When MnSbO2F2 in No. 15 is calculated with PBE+U, the maximum atom-resolved spin moment is 3.890 μB. When Sr3LaFeO6 in No. 167 is calculated with DFT (r2SCAN), the maximum atom-resolved spin moment is 4.040 μB. We ran DFT (r2SCAN) on EuPbS2 in No. 166 (-4.5% biaxial strain in the (0001) plane) and found that its maximum atom-resolved spin moment is 6.524 μB. When K6MnTe4 in No. 186 (spins alternating (0001) planes) is calculated with DFT-PBE, the maximum atom-resolved spin moment is 4.052 μB. When NaSrMnO3 in No. 64 is calculated with PBE+U, the maximum atom-resolved spin moment is 3.890 μB. When Ni2In3V3O14 in No. 157 is calculated with PBE+U, the maximum atom-resolved spin moment is 1.770 μB. When MnZnTe2 in No. 160 is calculated with DFT-PBE (remark: not the ground state), the maximum atom-resolved spin moment is 4.133 μB. When MnFeIn4O8 in No. 216 (-1% biaxial strain in the (001) plane) is calculated with DFT-PBEsol (remark: not the ground state), the maximum atom-resolved spin moment is 4.382 μB, the strain energy Es is 1.602 meV atom⁻¹ and the mean in-plane stress σ∥ (positive = tensile) is -1.826 GPa. We ran PBE+D3(BJ) on TiReS2Se2 in No. 187 (-2.25% biaxial strain in the (0001) plane, other dimensions held) (remark: doubtful) and found that its maximum atom-resolved spin moment is 0.184 μB. In experiments on FePb2TaO6 (alloy, R3m), the ordered moment is 3.08 μB (for Fe, 10 K, neutron powder diffraction). We ran WC on FePb2TaO6 in No. 225 (remark: doubtful) and found that its maximum atom-resolved spin moment is 3.985 μB. When RbLi2CrO3 in Cmcm is calculated with PBE+U, the maximum atom-resolved spin moment is 3.040 μB. We ran revPBE on Bi2FeAlO6 in P4/mmm (remark: doubtful) and found that its maximum atom-resolved spin moment is 2.297 μB. We ran revPBE on FeNiO2 in C2/m and found that its maximum atom-resolved spin moment is 3.518 μB. In experiments on unstrained KCoF3 (P4/mmm), the ordered moment is 3.33 μB (powder, for Co, neutron diffraction). We ran HSEsol on KCoF3 (potassium cobalt trifluoride) in No. 123 (-1% uniaxial strain along [100]) and found that its maximum atom-resolved spin moment is 2.768 μB. When Hf2Ti2VN5 in No. 44 is calculated with DFT (LDA) (remark: doubtful), the maximum atom-resolved spin moment is 0.000 μB. We ran DFT-PBEsol on MnSe in R-3m (-0.75% biaxial strain in the (0001) plane) and found that its maximum atom-resolved spin moment is 4.059 μB.